Zn2(HPO3)2·5H2O (P-1): theory against experiment

### Volume
| source | value | notes |
|---|---|---|
| DFT (r2SCAN) | 9.86 Å³/atom | calculated |
| lab | 10.13 Å³/atom | diffraction |